First-principles data

Within LDA, WSi5C6 (C222) is found to have a DOS near E_F (about ±0.4 eV) of 0.397 states/eV per atom. strontium nickel copper phosphide (Sr2NiCuP2) (Amm2) was studied in LDA (remark: doubtful), where its DOS near E_F (about ±0.4 eV) equals 0.412 states/eV per atom. Within r2SCAN, intermetallic LaCo2NiCu2 (Cccm) (remark: doubtful: the average over energy may be far from the value at the Fermi level itself, and can even change the other way) is found to have a DOS near E_F (about ±0.4 eV) of 0.603 states/eV per atom. Within LDA, TaPO (P2_1/c) is found to have a DOS near E_F (about ±0.4 eV) of 0.390 states/eV per atom. Within PBEsol, Ti2Ge2O7 (C2/m) (in the unit cell of Ti2Si2O7) is found to have a DOS near E_F (about ±0.4 eV) of 0.465 states/eV per atom, an electron spin polarization in an energy window around E_F of 84.20 % and a maximum atom-resolved spin moment of 0.694 μB. Within TM, intermetallic V2W (P-3m1) is found to have a DOS near E_F (about ±0.4 eV) of 1.186 states/eV per atom. Within HISS, intermetallic Ni2Cu (P-3m1) is found to have a DOS near E_F (about ±0.4 eV) of 0.356 states/eV per atom, an electron spin polarization in an energy window around E_F of -46.35 % and a maximum atom-resolved spin moment of 1.168 μB. Within r2SCAN, L12 CrPt3 (Pm-3m) is found to have a DOS near E_F (about ±0.4 eV) of 1.089 states/eV per atom, an electron spin polarization in an energy window around E_F of 50.86 % and a maximum atom-resolved spin moment of 3.170 μB. When it is measured, the ordered moment is 2.88 μB (for Cr, polarized neutron diffraction).